Simulation summary

When silicon disulfide (SiS2) (P42/nmc, #137) (lattice fixed to that of GeS2) is calculated with LDA (VWN), the theoretical band gap is 1.35 eV. We ran HSEsol on WVS3Te (P3m1) and found that its theoretical band gap is 0.00 eV. When ordered Hf0.75Ti0.25O2 (Cmmm, #65) (lattice fixed to that of Hf3ZrO8) is calculated with DFT-r2SCAN, the theoretical band gap is 1.97 eV. When NaLiNb2O6 (R3) is calculated with GW (G0W0@PBE), the theoretical band gap is 4.64 eV. When Hf2ZrSnO8 (P1) is calculated with vdW-DF-C09, the theoretical band gap is 3.14 eV. We ran DFT (LDA) on ordered Mg0.25Zn0.75O (Cm, #8) and found that its theoretical band gap is 1.19 eV. Experiment gives Mg0.25Zn0.75O (alloy, P63mc) a band gap of 3.83 eV (film, optical absorption). We ran HSE06@PBE on MgZnSiO4 (C2/m, #12) (under uniaxial strain of -2% in the [010] direction) and found that its theoretical band gap is 5.37 eV. We ran DFT-HSE06 on LiFeN (P63mc) and found that its theoretical band gap is 0.93 eV. When BaCaSb4O12 (P-31m, #162) is calculated with PBE0@PBE, the theoretical band gap is 5.43 eV. We ran GW (G0W0@PBEsol) on ordered AlP0.75As0.25 (P-4m2, #115) ((001) biaxial strain, ε = +1.5%) and found that its theoretical band gap is 2.01 eV. We ran HSEsol on an atomically thin sheet of SiSSe (lattice fixed to that of GeSSe) and found that its theoretical band gap is 1.60 eV. We ran PBEsol+U on GeHf3O8 (P2/m, #10) and found that its theoretical band gap is 2.48 eV. We ran DFT-r2SCAN on BeSc2P2S (P-6m2, #187) and found that its theoretical band gap is 0.73 eV. When LaAgO2 (R-3m, #166) (under uniaxial strain of +2% in the [0001] direction) is calculated with HSE06@PBE, the theoretical band gap is 4.21 eV. We ran PBE0 on ordered Sn0.125Si0.875 (P-43m, #215) and found that its theoretical band gap is 1.54 eV. We ran HSE06@PBE on BaSr2O3 (P-3m1, #164) (under uniaxial strain of -2% in the [0001] direction) and found that its theoretical band gap is 4.29 eV.